zinc-blende GaP (F-43m) by PBE → bulk modulus 77 GPa [expt.: bulk modulus 88.7 GPa]
Mg$_{2}$Cd$_{2}$SeTe$_{3}$ (Pmm2) by HSE06@PBE → calculated band gap 1.90 eV
Sn4SSe2Te (Pm) by rev-vdW-DF2 → formation energy -0.43 eV/atom
dhcp Pd (P6$_{3}$/mmc) by MACE-MPA-0 (machine-learned potential) → volume 15.6 Å³/atom [expt.: Pd (Fm-3m): volume 14.75 Å³/atom (diffraction)]
WVSe2Te2 (P3m1) by LDA → magnetic moment 0.11 μB/atom
Bi$_{2}$SrBa$_{3}$ (Immm) by PBE → volume 45.0 Å³/atom
WMoN$_{2}$ (P-6m2), (4,4) superlattice by PBE → formation energy -0.28 eV/atom
ordered In<sub>0.5</sub>Al<sub>0.25</sub>Ga<sub>0.25</sub>P<sub>0.5</sub>As<sub>0.5</sub> (P1, triclinic), 2 + 2 superlattice by MS2 → electron effective mass 0.08 m_e
SiSn (P-6m2) by HSE06 → calculated band gap 0.69 eV
MgCdTe$_{2}$ (I-42d) by PET-OMat-S (machine-learned potential) → formation energy -0.67 eV/atom
NiCoPd$_{2}$Ge$_{2}$Si$_{2}$ (Pm), (2,2) superlattice by PBEsol → mean distance from Ni to its 10 nearest neighbours 2.608 Å, mean distance from Co to its 10 nearest neighbours 2.578 Å
Ga$_{2}$PSb (P-4m2) by PBEsol (remark: doubtful: it includes the strain energy of another functional's geometry) → formation energy -0.19 eV/atom